At the rev-vdW-DF2 level, the (100) facet of ordered AgGaS0.5Se1.5 (C2) (film thickness 10.9 Å) (remark: doubtful: it includes the strain energy of another functional's geometry) shows a γ_surf of 0.73 J m-2.
At the PBEsol level, Ru3CoNi2Si4 (P2/m) shows an E_form of -0.42 eV atom⁻¹.
According to HSE06, Bi2Ca4O (I4/mmm) has a calculated Eg of 1.48 eV.
At the HSE06 level, the (001) surface of V2NiSi2 (C2/m) (15.2 Å film) shows a work function of 4.16 eV.
According to r2SCAN, the (110) facet of BiAu3Mg2 (P4/mmm) (film thickness 9.4 Å) (remark: doubtful) has an electronic DOS in a window of about ±0.2 eV centered on the Fermi energy of 0.280 states/eV per atom.
At the GFN1-xTB (tight binding) level, Sn_Si^{0} (site 9 of 10) in SnGe3Si10 (R3m) (simulation box of 42 atoms) shows an electronic DOS in a window of about ±0.4 eV centered on the Fermi energy of 0.103 states/eV per atom.
At the rVV10 level, Nb substituting for Mo (site 1 of 2) in Mo2V2S3Te5 (P3m1) (1 in 6) shows an electronic DOS in a window of about ±0.4 eV centered on the Fermi energy of 0.469 states/eV per atom, an electron spin polarization in an energy window around EF of -10.15 %, a net magnetic moment of the simulation cell (spin only) of 5.212 μ_B and a largest on-site spin moment of 0.937 μ_B.
At the PBEsol level, the (101) surface of Sr3Co2O4Cl2 (I4/mmm) (7.6 Å film) shows an electronic DOS in a window of about ±0.2 eV centered on the Fermi energy of 0.391 states/eV per atom and a largest on-site spin moment of 2.147 μ_B.
At the r²SCAN+rVV10 level, Si substituting for Co (next to 3 B) in Co23B6 (Fm-3m) (1 in 23) (remark: doubtful: it includes the strain energy of another functional's geometry) shows an energy of substitution of -0.01 eV.
At the PBEsol level, the (110) surface of ZrNi5Al4 (P4/mmm) (6.1 Å film) shows an electronic DOS in a window of about ±0.2 eV centered on the Fermi energy of 0.605 states/eV per atom.
At the r²SCAN+D3(BJ) level, Al_Sn in ordered Cd1.5Zn0.5SnO4 (Imm2) (1 in every 4 substituted) shows a largest on-site spin moment of 0.190 μ_B.
According to vdW-DF-cx, Mn_Nb (site 1 of 3) in MoNb5 (P4/mmm) (1 in every 20 substituted) has an electronic DOS in a window of about ±0.4 eV centered on the Fermi energy of 1.117 states/eV per atom.
At the LDA level, the (110) facet of GaTaO4 (gallium orthotantalate) (I41md) (film thickness 11.6 Å) (remark: doubtful: it includes the strain energy of another functional's geometry) shows a γ_surf of 1.37 J m-2.
According to vdW-DF3-opt1, Al_B in AlB2-type yttrium diboride (1 in every 16 substituted) has an electronic DOS in a window of about ±0.4 eV centered on the Fermi energy of 0.356 states/eV per atom.
According to HISS, the (100) facet of IrFe5 (Cmmm) (film thickness 6.1 Å) has a magnetization M of 2.75 μB/atom.
At the PBEsol+DMFT level, NiCo2Ir (P-6m2) shows a maximum long-time d-shell magnetic moment in the paramagnetic phase of 0.792 μ_B, a largest instantaneous d-shell moment m_inst of 1.639 μ_B and a quasiparticle mass enhancement of 2.079.
According to r2SCAN, GaFe6Mn (P-6m2) (remark: doubtful) has a volume per atom of 12.7 Å^3/atom.
According to PBEsol, GaFe3 (Pm-3n) has an electronic DOS in a window of about ±0.4 eV centered on the Fermi energy of 0.735 states/eV per atom, an electron spin polarization in an energy window around EF of -5.16 % and a largest on-site spin moment of 2.223 μ_B. Measurements on GaFe3 (Fm-3m) find an ordered moment of 2.5 μB (for Fe).
According to PET-MAD-S 1.6 (machine-learned potential), Sn substituting for In (site 3 of 5) in In5N3P2 (Cm) (1 in 15) has an energy of substitution of 0.30 eV.
According to r2SCAN, Au_Cu in CuY5Te4 (I4/m) (1 in every 4 substituted) has an a of 9.667 Å, a length of lattice vector c of 6.120 Å, an average bond length at the dopant site (6 nearest neighbors) of 2.927 Å and a change in average atomic volume of 0.498 %.
According to N12, a neutral Te interstitial in Hf3S2Se3Te (Cm) (27-atom cell, from the pure elements) (remark: doubtful: it includes the strain energy of another functional's geometry) has an E_f of 2.02 eV.
According to r²SCAN+SOC, Na_Ta (site 1 of 2) in 6R-tantalum(IV) selenide (1 in every 8 substituted) (remark: doubtful: the cells may differ in a second way, such as a distortion that only some of them made, so their differences needn't come from the stated change) has an electronic DOS in a window of about ±0.4 eV centered on the Fermi energy of 0.454 states/eV per atom.
According to PBEsol, Sn2In3PdAg2Cu4 (Pm) has an electronic DOS in a window of about ±0.4 eV centered on the Fermi energy of 0.367 states/eV per atom.
According to r2SCAN, V_Al^{0} in Al3MnBa (Pm-3m) (simulation box of 40 atoms) (remark: doubtful: the cells may be in different spin or electronic states, so their differences needn't come from the stated change) has an electronic DOS in a window of about ±0.4 eV centered on the Fermi energy of 0.337 states/eV per atom.